crystal; symmetry; case; experimental value; functional; remark; result
Ti2VMo5; I4/mmm; Nb_V, 1 in 4; -; vdW-DF2; -; D(E) averaged from about 0.4 eV below to about 0.4 eV above E_F 1.013 states/eV per atom
ilmenite NiTiO3; -; -; ordered moment 2.25 μB (powder, for Ni, neutron diffraction); BEEF-vdW; -; maximum local spin moment 1.545 μB
HfNb5Mn4Ru2; I4mm; close pair; -; GGA-PBEsol; -; "D(E) averaged from about 0.4 eV below to about 0.4 eV above E_F 0.631 states/eV per atom; defect pairing energy (negative when pairing is favourable) -0.246 eV"
Ta2Nb3VC3; P3m1; Nb_Ta[0] (site 2 of 2), 36-atom cell; -; M06-SX; -; D(E) averaged from about 0.4 eV below to about 0.4 eV above E_F 0.222 states/eV per atom
Zr3Ti3GeSi2; P31m; Vac_Ti[0], 27-atom cell; -; GGA-PBEsol; -; D(E) averaged from about 0.4 eV below to about 0.4 eV above E_F 0.876 states/eV per atom
rock-salt ZrC; Fm-3m; S substituting for C, 1 in 16; -; DFT-LDA; doubtful: it includes the strain energy of another functional's geometry; substitution energy E_sub -1.75 eV
KAg2PSe4; I-42m; -; -; HSE; -; CBM effective mass 0.19 m0
Li10ZnAgCu2; C2; -; -; r²SCAN; -; E_f -0.02 eV atom⁻¹
GdLa2O3; P-3m1; (10-10) surface, 6.1 Å film; -; HSE; -; calculated E_gap 0.00 eV
TaPt2; I4/mmm; (001) facet, 16.8 Å film; -; r2SCAN+SOC; -; work function 5.35 eV
Rb2MgMnF6; P4/mmm; -; -; MGGAC; not the ground state; maximum local spin moment 4.652 μB
InGaAl2P4; I-42m; -; -; r2SCAN+rVV10; -; calculated minimum direct energy gap 2.026 eV
Ba2Au4In3Sb; P-4m2; Vac_Ba[0], 30-atom cell, from the pure elements; -; rMS-RPBEl; doubtful: it includes the strain energy of another functional's geometry; E_form 3.10 eV
thortveitite-type Sc2Si2O7; -; Sb_Sc, 12.5% Sb; -; HSE; -; "calculated widest DOS gap near the Fermi level E_F 4.831 eV; calculated E_gap (HOMO-LUMO) 4.831 eV"
KH2MnPO5; Pmn21; (100) surface, 5.7 Å film; -; LDA+U; not the ground state; maximum local spin moment 4.670 μB
Pd2Au5AgHg; Cm; -; -; GGA-PBEsol; -; E_f -0.07 eV atom⁻¹
V5Rh4Pd; P4/mmm; Ni_Rh (site 1 of 2), 12.5% Ni; -; r²SCAN; -; D(E) averaged from about 0.4 eV below to about 0.4 eV above E_F 0.986 states/eV per atom
NbSn2S6; -; neutral S-on-Sn antisite in a sheet, 27-atom cell, from the pure elements; -; HSE; doubtful: it includes the strain energy of another functional's geometry; E_form 2.74 eV
AgCuGeSe3; Cc; (010) facet, 6.0 Å film; -; HISS; -; calculated minimum direct energy gap 0.903 eV
CaCuW2O8; P-1; neutral Cu-on-W antisite, 36-atom cell; -; HSE; -; "calculated E_gap (HOMO-LUMO) 1.894 eV; M_tot per cell 4 μB; maximum local spin moment 0.870 μB"
Nb4Mo; -; (110) film, about 10 Å thick ({310} on the underlying cubic axes), with Ni for the outermost Nb; -; GGA-PBEsol; -; D(E) averaged from about 0.2 eV below to about 0.2 eV above E_F 0.978 states/eV per atom
In2B2As3Sb; Cm; In_Sb[0], 48-atom cell, from the pure elements; -; WC; doubtful: it includes the strain energy of another functional's geometry; E_form -0.49 eV
CsY2Br7; Cmmm; -; -; PET-OMat-S (machine-learned potential); -; "polycrystalline shear modulus in the Voigt-Reuss-Hill approximation 12.10 GPa; isotropic Young's modulus in the Voigt–Reuss–Hill (VRH) scheme 31.23 GPa; isotropic Poisson ratio (VRH) 0.291; isotropic aggregate V_P 3.248 km s⁻¹; aggregate shear-wave velocity V_S 1.764 km s⁻¹; θ_D from the mean sound velocity 175.6 K"
ZrTi2Pd5; Imm2; -; -; HSE; -; D(E) averaged from about 0.4 eV below to about 0.4 eV above E_F 0.466 states/eV per atom
MoO2; -; (111) film, about 8 Å thick, with S for the outermost O; -; PBEsol+SOC; -; work function 5.50 eV
Au5Ag6Cu; Immm; (001) facet, 18.1 Å film; -; rev-vdW-DF2; doubtful: it includes the strain energy of another functional's geometry; specific surface energy 1.16 J/m²
Mg3PdGa; Pmmn; -; -; GGA-PBEsol; -; E_f -0.38 eV atom⁻¹
CaRhSn2; Cmcm; (001) facet, 7.5 Å film; -; r²SCAN; -; specific surface energy 0.95 J/m²
BaVF6; R-3m; (11-20) facet, 3.7 Å film; -; HSE; -; maximum local spin moment 0.835 μB
alpha-TiAu; -; Bi_Au, 25% Bi; -; DFT-LDA; -; D(E) averaged from about 0.4 eV below to about 0.4 eV above E_F 0.982 states/eV per atom
CuIrS2; P2/m; (100) facet, 17.7 Å film; -; vdW-DF2; doubtful: it includes the strain energy of another functional's geometry; specific surface energy 0.85 J/m²
ThCd2; P6/mmm; (11-20) facet, 10.0 Å film; -; GGA-PBEsol; -; work function 3.94 eV